Formula & Symmetry & System & Method & Remark & Calculated VBM–CBM gap [eV] & experimental value \\
\hline
SrCa2MgGe2 & Pmn21 & on the lattice of SrCa2MgPb2 & r2SCAN meta-GGA & doubtful: so small a gap may close between the k-points & 0.04 & - \\
K2As2SnS6 & #147 & - & HSE06 hybrid DFT & - & 1.76 & optical gap 1.89 eV (at an unstated temperature, by diffuse reflectance, on a powder) \\
In2NI & P-6m2 & - & HSE06 hybrid DFT & - & 0.55 & - \\
Sr2ZrSnO6 & #87 & +0.75% biaxial strain in the (001) plane & rVV10 & - & 4.09 & - \\
MgZnO2 & P3m1 & +3% biaxial strain in the (0001) plane, other dimensions held & GW (G0W0 from PBE) & - & 3.30 & MgZnO2 (alloy, P63mc): band gap 4.5 eV (film) \\
ordered Ga0.5Al1.5O3 & #8 & - & HSE06@PBE & - & 5.35 & Ga0.5Al1.5O3 (alloy, R-3c): band gap 7.88 eV (film, XPS energy-loss onset) \\
Zn3SeTe2 & P3m1 & - & HSE06@PBE & - & 1.32 & - \\
PbGeO2 & #99 & - & r2SCAN+rVV10 & - & 1.04 & - \\
VMo3Te2S6 & #6 & +1.6% uniaxial strain along [100] & r2SCAN+D3(BJ) & - & 0.00 & - \\
Pb3ZrTi2O9 & #123 & - & HSEsol & - & 2.86 & - \\
PdIn3 & #221 & on the lattice of PdCd3 & DFT (PBE) & - & 0.00 & - \\
Ba2Sn2O5S & #47 & - & DFT (PBE) & - & 0.00 & - \\
AgCu5I6 & Pm & +0.75% uniaxial strain along [010] & GFN1-xTB (tight binding) & - & 2.62 & - \\
Pb2Zn5STe6 & #160 & - & HSE06 hybrid DFT & doubtful: the step to a band edge, which was taken from another method's bands, may not hold here & 0.39 & - \\
LuAgH2F2 & #160 & - & PBE0@PBE & - & 3.95 & - \\
NiAs-type IrSn & - & +3% uniaxial strain along [1-100] & DFT (PBEsol) & - & 0.00 & - \\
InAlAsSb & Pmm2 & - & HSE06@PBE & - & 0.74 & - \\
Sc2Pb & #194 & - & SCAN & - & 0.00 & - \\
CaMgNH & #74 & - & PBE0@PBE & - & 3.78 & - \\
MgCdZn2O4 & #156 & +1.5% biaxial strain in the (0001) plane & PBE+D3(BJ) & - & 0.54 & - \\
Nb3S5Te & - & nanosheet & DFT (PBEsol) & - & 0.00 & - \\
zinc metavanadate & #5 & +2.25% biaxial strain in the (001) plane & DFT (PBE) & - & 2.51 & unstrained ZnV2O6 (C2/m): band gap 2.09 eV (powder, diffuse reflectance) \\
ordered Mg0.6Zn0.4O & #166 & +3% uniaxial strain along [0001], other dimensions held & DFT-LDA & - & 1.83 & - \\
NaCdBO3 & C2/c & on the lattice of NaMgBO3 & LAK & - & 3.96 & - \\